DFT results

Calculations on hexagonal LuThTaO6 (#174) with r2SCAN yield a volume of 11 Å³/atom.

Calculations on monoclinic Li2YScMg2Si3 (#6) with PBE yield a density of 2.64 g/cm³, a cohesive energy of 3.56 eV/atom and a states at Fermi level of 0.05 per eV per atom.

With r2SCAN, we obtain for MgNi8 (I4/mmm) a density of 8.25 g/cm³, an energy above competing phases of 60 meV/atom, a cohesive energy of 4.32 eV/atom and a states at Fermi level of 1.03 per eV per atom.

With HSE06, we obtain for LaGaOS2 (Pbcm) a calculated least direct gap of 3.08 eV. Measurements on LaGaOS2 (Pbcm) find a band gap of 3.0 eV (diffuse reflectance).

With r²SCAN+U, we obtain for triclinic PrMnGeO5 (#2) a spin polarisation of a current along its best direction of 0.0 %, a largest altermagnetic splitting of 0.00 eV and a mean altermagnetic splitting of 0.000 eV.

Calculations on orthorhombic CsYMnSe3 (#63) with r²SCAN+rVV10 yield a volume of 30 Å³/atom.

With r2SCAN, we obtain for rhombohedral Li2Cu3Al (#166) a net magnetic moment of 0.0 μB/atom.

Calculations on rhombohedral Na4ZnAs2 (#166) with r²SCAN+rVV10 yield a density of 2.77 g/cm³, an energy above competing phases of 14 meV/atom and a cohesive energy of 2.29 eV/atom.